Simulation summary

According to r2SCAN0, FeC4O4 (Ibam) has a calculated direct band gap of 4.242 eV.
According to PBEsol, RbLi2BrCl2 (Immm) (+0.8% axial strain in the [010] direction) (remark: doubtful) has a direction-averaged hole mass mh (harmonic mean) of 1.395 m₀.
At the LDA level, UOsGa5 (P4/mmm) shows a total magnetic moment per atom of 0.00 μB/atom.
At the SevenNet-l3i5 (machine-learned potential) level, FeCo4Pt6Mn (Pmm2) (remark: without LO-TO splitting) shows a maximum zone-center phonon frequency (no LO-TO splitting) of 282 1/cm.
At the MS-B86bl level, Sn2Cd2SeTe3 (R-3m) (remark: doubtful: it includes the strain energy of another functional's geometry) shows a ΔHf of -0.29 eV per atom.
At the G0W0+BSE level, Sr2ZrTiO6 (P4/mmm) (on the lattice of Ca2ZrTiO6) shows a real part of the complex refractive index at 589 nm with excitonic effects of 2.244.
At the PET-MAD-S 1.6+D3(BJ) (machine-learned potential) level, I3F (Cmc21) shows a ΔHf of -0.68 eV per atom.
At the PBEsol level, Rb2SnH5F (I4mm) shows a calculated Eg of 1.73 eV.
At the r2SCAN level, In2BAl2N5 (I-4m2) shows a calculated Eg of 1.42 eV.
Measurements on unstrained AgAlSe2 (I-42d) find a band gap of 2.5 eV. According to TASK, AgAlSe2 (P-4m2) (+3% biaxial strain in the (001) plane) has a calculated Eg of 2.17 eV.
At the PBEsol level, Pb2CdBeSe4 (P3m1) shows a conduction-band effective mass of 0.69 m₀.
According to r2SCAN+D3(BJ), WV2SnS8 (P2/m) (remark: doubtful) has a mean atomic volume of 19.2 Å³/atom.
At the LDA level, C5H3IN2O2 (P1) (under 4 GPa) (remark: doubtful) shows a conduction-band effective mass of 1.33 m₀.
According to PBEsol, Li2SiWO6 (R-3) (R-3 order with 0% unlike pairs) has a mean atomic volume of 10.1 Å³/atom.
When unstrained PbO2 (Pbcn) is measured, the volume is 13.49 Å³/atom (diffraction). According to PET-OMAD-S (machine-learned potential), α-plumbic oxide (-0.8% axial strain in the [001] direction) has a mean atomic volume of 13.8 Å³/atom.
At the r2SCAN level, Cu8Ge (I4/mmm) (under 20 GPa) shows a ΔV/V of -9.608 %.
According to r2SCAN, SnCd6Se5Te2 (R3m) has a conduction-band effective mass of 0.12 m₀.
At the r2SCAN+D3(BJ)-ATM level, C7H6BrN3O4S2 (P1) (remark: doubtful) shows a conduction-band effective mass of 4.30 m₀.
According to PBEsol+D3(BJ), CsKSeF6 (P312) has a conduction-band effective mass of 2.63 m₀.
According to PET-OMat-S (machine-learned potential), Ni2CoCuIn8 (P422) (keeping the Ni2AgCuIn8 lattice) has a compression modulus of 39 GPa.
At the BLYP level, V2RuPt (Cmmm) (remark: doubtful: it includes the strain energy of another functional's geometry) shows a ΔHf of -0.39 eV per atom.
Measurements on unstrained SnO2 (P42/mnm) find an electron mass of 0.3 m_e (density-of-states). At the HSE06 level, rutile tin(IV) oxide ((100)-plane biaxial strain: -2.25%) shows a conduction-band effective mass of 0.24 m₀.
According to r2SCAN, ZnPbHg6Te8 (Pm) has a DOS within ~0.4 eV of EF of 0.101 states/eV per atom.
According to r2SCAN, Pd5PbAs (P4/mmm) ((001)-plane biaxial strain: -1.6%) has a unit-cell parameter a of 3.978 Å, a lattice parameter c of 7.351 Å, a mass per unit volume of 11.62 g cm⁻³, a mean nearest-neighbour distance of 2.585 Å, a d_min(As–first shell) of 2.495 Å and a distance from As to its farthest first-shell neighbor of 2.495 Å.
At the LAK level, In4GaScN6 (P3) (keeping the In4GaAlN6 lattice) shows a direction-averaged hole mass mh (harmonic mean) of 0.547 m₀.
At the GFN1-xTB (tight binding) level, TiNb3S8 (P-3m1) (-1% biaxial strain in the (0001) plane) (remark: doubtful: the cell isn't fully relaxed) shows a mean atomic volume of 15.1 Å³/atom.
According to PBEsol, SnGe2SiSe8 (P-4) has a ΔHf of -0.28 eV per atom.
At the PBEsol level, RbSc5Te8 (C2/m) (-1% axial strain in the [100] direction) shows a mean atomic volume of 30.3 Å³/atom.
According to r2SCAN, ZnAu2Ga (P63/mmc) (under 5 GPa) has a DOS within ~0.2 eV of EF of 0.177 states/eV per atom.
At the PBEsol level, Hg2Sn2SeTe3 (C2/m) shows a mean atomic volume of 27.7 Å³/atom.
At the r2SCAN+rVV10 level, CH3N3O2S (P-1) (+3% axial strain in the [001] direction) shows a calculated direct band gap of 4.588 eV.
According to revTPSS, In3GaTe4 (Pmmm) (remark: doubtful: it includes the strain energy of another functional's geometry) has a ΔHf of -0.25 eV per atom.